[SevenNet-0 (machine-learned potential)] L12 Ni3Mn (space group Pm-3m): V/N = 11 A^3/atom; vs observed: volume = 11.60 Å³/atom (diffraction)
[SevenNet-0+D3(BJ) (machine-learned potential)] monoclinic ScInGa2O6 (space group Cm), ε_biax = +2% in the (001) plane: V/N = 12 A^3/atom